DFT results

With r2SCAN, we obtain for CsC2O2 in C2/m, no. 12 (-2.4% uniaxial strain along [010]) (remark: without LO-TO splitting) a top zone-centre optical mode of 1791 cm-1.

With HSE06, we obtain for L10 NiFe in P4/mmm, no. 123 (+1% biaxial strain in the (110) plane) (remark: doubtful: it relaxed to a cell whose proportions differ from the given one's by over 8%; without LO-TO splitting) a top zone-centre optical mode of 251 cm-1.

Calculations on WRh2Al in P4/mmm with PBEsol (remark: without LO-TO splitting) yield a top zone-centre optical mode of 346 cm-1.

With HSE06, we obtain for Zr2Si2TeSe in P4mm (remark: without LO-TO splitting) a top zone-centre optical mode of 349 cm-1.

With BEEF-vdW, we obtain for BiAsSe in C2/m (at 2 GPa) (remark: without LO-TO splitting) a top zone-centre optical mode of 212 cm-1.

With MACE-MPA-0 (machine-learned potential), we obtain for InPbO3 in P-31m, no. 162 (remark: without LO-TO splitting) a top zone-centre optical mode of 488 cm-1.

With r2SCAN, we obtain for Ag3GaP2O8 in C2/m, no. 12 (on the lattice of Na3GaP2O8) (remark: without LO-TO splitting) a top zone-centre optical mode of 1129 cm-1.

With PET-OMat-S (machine-learned potential), we obtain for IrN2 in P21/c, no. 14 (-0.75% uniaxial strain along [100]) (remark: without LO-TO splitting) a top zone-centre optical mode of 853 cm-1.

With HSE06, we obtain for Ba6MgZnO8 in R32 (remark: without LO-TO splitting) a top zone-centre optical mode of 650 cm-1.

With PBEsol, we obtain for B2NP in P-4m2, no. 115 (-2% biaxial strain in the (001) plane) (remark: without LO-TO splitting) a top zone-centre optical mode of 932 cm-1.

With r2SCAN, we obtain for YCd2SbO6 in R3, no. 146 (remark: without LO-TO splitting) a top zone-centre optical mode of 711 cm-1.

With r2SCAN, we obtain for Hf3Rh6Zn2Ga in Immm, no. 71 (at 15 GPa) (remark: without LO-TO splitting) a top zone-centre optical mode of 237 cm-1.

With PBEsol, we obtain for GaAlN2 in P4/nmm (+4.5% shear strain between [110] and [001]) (remark: without LO-TO splitting) a top zone-centre optical mode of 714 cm-1.

Calculations on KNa2Au3SbP in R3m, no. 160 with PET-OMat-S (machine-learned potential) (remark: without LO-TO splitting) yield a top zone-centre optical mode of 318 cm-1.

With r2SCAN, we obtain for SrTlB2O6 in R-3 (remark: without LO-TO splitting) a top zone-centre optical mode of 1242 cm-1.

With PBEsol, we obtain for Si3Ge7 in R3m, no. 160 (-2% biaxial strain in the (0001) plane) (remark: without LO-TO splitting) a top zone-centre optical mode of 490 cm-1.

Calculations on Ir2Si in Fm-3m, no. 225 with PET-OMat-S (machine-learned potential) (remark: without LO-TO splitting) yield a top zone-centre optical mode of 352 cm-1.

With r2SCAN, we obtain for WMoAl2 in Pmmm, no. 47 (remark: without LO-TO splitting) a top zone-centre optical mode of 383 cm-1.

Calculations on Sc4HfTiIn6 in I4/mmm, no. 139 (+2.25% biaxial strain in the (001) plane, other dimensions held) with PET-OMat-S (machine-learned potential) (remark: without LO-TO splitting) yield a top zone-centre optical mode of 218 cm-1.

With HSE06, we obtain for Ca2YS3 in P-3m1, no. 164 (-1.5% uniaxial strain along [0001]) (remark: without LO-TO splitting) a top zone-centre optical mode of 312 cm-1.

With PBEsol, we obtain for Te in R-3, no. 148 (at 1 GPa) (remark: without LO-TO splitting) a top zone-centre optical mode of 128 cm-1. When Te (hexagonal (trigonal) tellurium, P3121) at ambient pressure is measured, the highest zone-centre phonon is 141.1 cm⁻¹ (Raman).

With MACE-MPA-0+D3(BJ) (machine-learned potential), we obtain for GeCu2O4 in C2/c, no. 15 (+2.4% uniaxial strain along [100]) (remark: without LO-TO splitting) a top zone-centre optical mode of 652 cm-1.

Calculations on Cu2InAlSeS3 in P1, no. 1 with PBEsol (remark: without LO-TO splitting) yield a top zone-centre optical mode of 416 cm-1.

With SevenNet-0 (machine-learned potential), we obtain for HgMoF6 in R-3m, no. 166 (remark: without LO-TO splitting) a top zone-centre optical mode of 633 cm-1.

Calculations on MgHg3SSe2Te in Cm, no. 8 (-1.2% biaxial strain in the (100) plane) with r2SCAN (remark: without LO-TO splitting) yield a top zone-centre optical mode of 340 cm-1.

With PBEsol, we obtain for Au2CuSbSe4 in I-42m, no. 121 (at 1 GPa) (remark: without LO-TO splitting) a top zone-centre optical mode of 206 cm-1.

With HSE06, we obtain for KTaAs2 in I-42d, no. 122 (+0.8% biaxial strain in the (001) plane) (remark: without LO-TO splitting) a top zone-centre optical mode of 303 cm-1.

With HSE06+D3(BJ), we obtain for SnPtS2Te2 in P2/m, no. 10 (remark: without LO-TO splitting) a top zone-centre optical mode of 327 cm-1.

Calculations on Ca2P2O7 in C2/m with MACE-MPA-0+D3(BJ) (machine-learned potential) (remark: without LO-TO splitting) yield a top zone-centre optical mode of 1055 cm-1.

With r2SCAN, we obtain for Sr2AsI in R-3m (+3% uniaxial strain along [1-100], other dimensions held) (remark: without LO-TO splitting) a top zone-centre optical mode of 151 cm-1.

With HISS, we obtain for SiGe4C in P3m1, no. 156 (at 6 GPa) (remark: without LO-TO splitting) a top zone-centre optical mode of 720 cm-1.

Calculations on Cu2InAuSn2 in P-4m2 with HSE06 (remark: without LO-TO splitting) yield a top zone-centre optical mode of 179 cm-1.